K2YBiS4 in P2/m, monoclinic by GGA-PBEsol → static dielectric constant 18.6
MgLi2SiS4 in I-42m, tetragonal by N12 → static dielectric constant 6.6
BaSrCa2P2O in I4mm, tetragonal by GGA-PBEsol (remark: doubtful) → static dielectric constant 25.9
LiZnBN2 in I-4m2 by AM05+U → static dielectric constant 6.5
RbYS2 in R-3m, rhombohedral by GGA-PBEsol → static dielectric constant 12.0
PbSbAsO6 in P312, trigonal by GGA-PBEsol → static dielectric constant 17.4
PbZnSSe in P63mc, hexagonal by GGA-PBEsol (remark: doubtful) → static dielectric constant 11.8
BaC2 in C2/m, monoclinic by GGA-PBEsol → static dielectric constant 11.0
CaC2 in I4/mmm, tetragonal, at 2 GPa by GGA-PBEsol → static dielectric constant 9.5
RbMgAs in P4/nmm, tetragonal by GGA-PBEsol (remark: doubtful) → static dielectric constant 11.9
Cs3AlF6 in I4/m, tetragonal by GGA-PBEsol → static dielectric constant 9.1
InAlS3 in R3c, rhombohedral, ε_biax = +2% in the (0001) plane, all other strains zero by GGA-PBEsol → static dielectric constant 20.2
BiSbO4 in I41/amd, tetragonal by GGA-PBEsol → static dielectric constant 28.4; vs lab value: BiSbO4 (C2/c): static permittivity = 20.1 (powder, dielectric measurement at 1 MHz)
RbLiHgTe2 in I-4m2, tetragonal by GGA-PBEsol (remark: doubtful) → static dielectric constant 15.2
GaAl5P6 in P31m, trigonal, under uniaxial strain of +0.5% in the [11-20] direction by GGA-PBEsol → static dielectric constant 11.0
AlAsO4 in C2221 by GGA-PBEsol → static dielectric constant 4.6
SnSiO4 in F-43m, cubic by GGA-PBEsol → static dielectric constant 4.4
K5AgO2Po in P4/mmm, tetragonal by GGA-PBEsol → static dielectric constant 7.5
ZnSe in P63mc, hexagonal, under uniaxial strain of -1.6% in the [11-20] direction by GGA-PBEsol (remark: doubtful) → static dielectric constant 10.2; vs lab value: unstrained ZnSe (zincblende, F-43m): static permittivity = 9.2
Mg2CdZnS4 in P3m1, trigonal by GGA-PBEsol → static dielectric constant 8.0
C6H28N6S6Ge2 in P-1 by r²SCAN → static dielectric constant 5.6
LiBiO3 in R3c, on the lattice of LiNbO3 by GGA-PBEsol (remark: doubtful) → static dielectric constant 15.2
Cs3TeO3F3 in R3, rhombohedral by GGA-PBEsol → static dielectric constant 9.3
LiCuSO4 in I-4, tetragonal by GGA-PBEsol → static dielectric constant 6.2
rhombohedral LaAlO3 in R-3c, rhombohedral by GGA-PBEsol → static dielectric constant 26.6; vs lab value: static permittivity = 24 (single crystal, 300 K, at 10 GHz)
Zn4SSe2Te in Pmm2, orthorhombic by GGA-PBEsol (remark: doubtful: the k-mesh, or the interpolation on it, may be too coarse) → static dielectric constant 10.7
Mg2CdZnO4 in P3m1, +2.4% biaxial strain in the (0001) plane by r²SCAN (remark: doubtful) → static dielectric constant 8.1
rhombohedral UCdO4 by r²SCAN → static dielectric constant 21.6
CsScH2P2O8 in P21/c, monoclinic, under uniaxial strain of +4.5% in the [100] direction by GGA-PBEsol → static dielectric constant 9.3
Cs2UO2Cl4 in C2/m, +0.75% biaxial strain in the (001) plane by GGA-PBEsol → static dielectric constant 7.1
AgAl2AsSe2 in I-4m2, tetragonal by GGA-PBEsol (remark: doubtful) → static dielectric constant 10.4
NaRb2Ag3BiSb in R3m by GGA-PBEsol (remark: doubtful) → static dielectric constant 14.7